* CuBiF4 (R-3m, #166), 7.5 GPa: PET-OMat-S (machine-learned potential) volume 13.3 Å³/atom
* In3Ga3WO12 (R3): HSE06@PBE calculated smallest direct gap 3.965 eV
* Ga2ScIn3N6 (C2, #5): rSCAN hole mass (harmonic mean over directions) 0.618 m_e
* ordered Cd0.8Zn0.2Te (Cm, #8), biaxial ε∥ = -1.5%, (001) plane: PBEsol mean electron mass 0.06 m_e
* ordered Ga0.4Al0.6P0.4As0.6 (Imm2, #44), -3% biaxial strain parallel to (100), zero out-of-plane strain: HSE06@PBE calculated band gap 1.80 eV
* BAl2Sb3 (P3m1, #156): PBEsol density 4.668 g/cm³, mean distance to the nearest neighbour 2.474 Å, lattice constant a 4.131 Å, lattice constant c 10.35 Å, mean distance from the Sb site to its first shell of neighbours 2.538 Å
* ordered CGe2.5Si2.5 (Pm, #6): PBEsol volume 17.5 Å³/atom
* ordered Sn0.5Ge0.5Se, two-dimensional crystal, biaxial in-plane strain ε = +4.8%: PBE mean electron mass 0.28 m_e
* InS (C2/m, #12), +1% biaxial strain parallel to (001), zero out-of-plane strain: rev-vdW-DF2 hole mass (harmonic mean over directions) 0.318 m_e
* LiInO2 (P63/mmc, #194): vdW-DF-C09 (remark: doubtful) hole mass (harmonic mean over directions) 1.892 m_e
* zinc-blende AlP (F-43m), on the lattice of GaP: WC calculated band gap 1.49 eV; vs measured: unstrained AlP (zincblende, F-43m): band gap 2.45 eV (298 K, indirect)
* Ba2CoMoO6 (Fm-3m): r²SCAN volume 13.1 Å³/atom; vs measured: volume 13.22 Å³/atom (diffraction)